First-principles data

Task: estimate the DFT-r2SCAN result for RuPd₅ (No. 189) (uniaxial [112̄0] strain of +3%).
Answer: volume 14.8 Å³ per atom

Q: What does PET-OMat-S (machine-learned potential) give for SrF₂ (No. 136)?
A: The volume is 20.1 Å³ per atom.
In experiments on SrF2 (Fm-3m), the volume is 15.54 Å³/atom (diffraction).

Task: estimate the WC result for Zn₃SSeTe (No. 44).
Answer: volume 23.6 Å³ per atom

Q: What does rVV10 give for YZr₂Al (No. 123)?
A: The volume is 22.9 Å³ per atom.

Task: estimate the DFT-r2SCAN result for ordered Zn₀.₅Cd₀.₅S (No. 26).
Answer: volume 22.3 Å³ per atom

Task: estimate the DFT-r2SCAN result for YRhTe (F-43m).
Answer: volume 22.9 Å³ per atom

Q: What does SCAN give for HfPtSi (No. 216) (uniaxial [001] strain of +2%)?
A: The volume is 18.2 Å³ per atom.
Experimentally, unstrained HfPtSi (Pnma) has a volume of 15.91 Å³/atom (diffraction).

Task: estimate the PET-MAD-S 1.6 (machine-learned potential) result for tetragonal KN3 (I4/mcm).
Answer: volume 16.4 Å³ per atom
As measured, KN3 (I4/mcm) has a volume of 16.62 Å³/atom (diffraction).